DFT results

Compound, Method, Volume [Å³ per atom], lab value
diamond-cubic Ge, PBEsol+D3(BJ), 22.4, volume 22.63 Å³/atom (diffraction)